We ran hybrid DFT (HSE06) on Au3In [Pmmn] and found that its calculated VBM–CBM gap is 0.00 eV.
We ran LC-ωPBE on BeZn2Se2Te [P3m1, #156] and found that its calculated VBM–CBM gap is 7.01 eV.
When ordered In0.75Al0.25As [P3m1, #156] is calculated with DFT-PBEsol (remark: doubtful: the gap is so narrow that the bands may be crossed or inverted), the calculated VBM–CBM gap is 0.05 eV.
When Mo2CrS2Se4 [P3m1, #156] (ε_biax = -3% in the (0001) plane, all other strains zero) is calculated with DFT (LDA) (remark: not the ground state; doubtful), the calculated VBM–CBM gap is 0.17 eV.
We ran hybrid DFT (HSE06) on ScZn2SbO6 [R3, #146] (uniaxially strained by +3.6% along [0001], zero transverse strain) and found that its calculated VBM–CBM gap is 4.24 eV.
We ran hybrid DFT (HSE06) on MoP [P63/mmc, #194] and found that its calculated VBM–CBM gap is 0.00 eV. As measured, MoP (P-6m2) has a band gap of 0 eV (a metal, no gap).
When rock-salt ZnO [Fm-3m, #225] is calculated with hybrid DFT (HSE06), the calculated VBM–CBM gap is 2.65 eV. Measurements on ZnO (hexagonal) find a band gap of 3.2 eV (300 K, direct).
When HfSnS4 [P-3m1, #164] ((0001) plane strained biaxially by +0.5%) is calculated with CAM-B3LYP, the calculated VBM–CBM gap is 4.71 eV.
We ran DFT-PBEsol on SiSe2 [I-42d] (+3.6% biaxial strain in the (001) plane) and found that its calculated VBM–CBM gap is 2.35 eV. When unstrained SiSe2 (phase not stated) is measured, the band gap is 2.4 eV.
We ran HSE06+D3(BJ) on Ti3PtSe8 [P-3m1] (on the lattice of Hf3PtSe8) (remark: doubtful: the gap is so narrow that the bands may be crossed or inverted) and found that its calculated VBM–CBM gap is 0.13 eV.
When D019 La3Al is calculated with DFT (r2SCAN), the calculated VBM–CBM gap is 0.00 eV. When it is measured, the band gap is 0 eV (a metal, no gap).
When Mg2Pd3Sn [P-3m1, #164] is calculated with DFT-PBEsol, the calculated VBM–CBM gap is 0.00 eV.